BePd₂ [I4/mmm, tetragonal] by LAK → calculated band gap 0.00 eV
CdZn₅S₄Se₂ [P3m1, trigonal] by HSE06 hybrid DFT → volume 21.9 Å^3/atom
NbW₄TiC₆ [P6̄m2, hexagonal] by PET-OMat-S (machine-learned potential) (remark: without LO-TO splitting) → highest-frequency Γ mode without LO–TO splitting 737 1/cm
PbSnSSe [P2/m, monoclinic], +1.6% biaxial strain in the (010) plane, other dimensions held by DFT (PBEsol) → lowest zone-center optical phonon frequency (negative if imaginary) -71.74 1/cm
GaAlBSb₃ [Imm2, orthorhombic] by LAK → volume 26.5 Å^3/atom
Al₂B [P3̄m1, trigonal] by HSE06+D3(BJ) → volume 13.5 Å^3/atom
Y₂PtN₂ [I4/mmm, tetragonal] by HSE06 hybrid DFT (remark: doubtful) → calculated minimum direct band gap 0.612 eV
Sn₄PbGeSi₂ [Cm, monoclinic] by DFT-LDA (remark: without LO-TO splitting) → highest-frequency Γ mode without LO–TO splitting 376 1/cm
Sr₂Ca₂As₂S [I4/mmm, tetragonal] by DFT (PBEsol) → elastic stiffness coefficient c13 14.65 GPa, elastic stiffness coefficient c33 106.7 GPa, elastic stiffness coefficient c44 8.03 GPa, Hill-averaged Poisson ratio 0.299
Li₂BaSe₂ [I4/mmm, tetragonal] by PBEsol+D3(BJ) → volume 21.4 Å^3/atom
In₂SnPb [I4̄m2, tetragonal], +1% uniaxial strain along [010] by DFT (PBEsol) (remark: without LO-TO splitting) → highest-frequency Γ mode without LO–TO splitting 104 1/cm
KRb₃Pt₂H₄ [P4̄m2, tetragonal], -2.4% uniaxial strain along [100] by PET-MAD-S 1.6 (machine-learned potential) → E_strain 1.334 meV atom⁻¹, uniaxial stress (+ tensile, − compressive) -0.714 GPa
BaIn2O4 [P21/m] by r2SCAN+D3(BJ) → CBM effective mass 0.34 m₀
CsRbCdZrO4 [I-4] by r2SCAN meta-GGA → largest normal-mode wavenumber at the simulation cell's Brillouin-zone center 741.0 1/cm
Y₂IrSi [Amm2, orthorhombic] by MACE-MPA-0 (machine-learned potential) (remark: without LO-TO splitting) → highest-frequency Γ mode without LO–TO splitting 267 1/cm
CdZn₃S₄ [P4̄m2, tetragonal], on the lattice of CdZn3Se4 by HSE12+SOC → calculated band gap 2.59 eV [experimental value: Cd0.25Zn0.75S (alloy, P63mc): band gap 3.2 eV (film, optical absorption)]
PbSr3S4 [P4/mmm] by r2SCAN meta-GGA → hole eff. mass (directional harmonic avg.) 0.255 m₀
AgAuSn8 [C222] by HSE06 hybrid DFT → volume 25.5 Å^3/atom
Cu₂ZrP₂ [P3̄m1, trigonal], +3% uniaxial strain along [0001] by r2SCAN meta-GGA (remark: without LO-TO splitting) → highest-frequency Γ mode without LO–TO splitting 335 1/cm
CsRbBr₂ [R3̄m, rhombohedral], at 3 GPa by DFT-LDA → calculated minimum direct band gap 4.633 eV
GeSSe [I2₁2₁2₁, orthorhombic] by DFT-LDA (remark: doubtful: it relaxed to a cell whose proportions differ from the given one's by over 8%) → calculated minimum direct band gap 1.540 eV
Mg₃Cd₅S₅Te₃ [P3m1, trigonal] by HSE06 hybrid DFT → calculated band gap 0.96 eV
VCl3 [R-3c] by DFT (PBEsol) → volume 20.1 Å^3/atom [experimental value: VCl3 (R-3): volume 22.62 Å³/atom (diffraction)]
ScNbMoGa [P4mm], +1% biaxial strain in the (110) plane by PET-OMat-S (machine-learned potential) → volume 18.0 Å^3/atom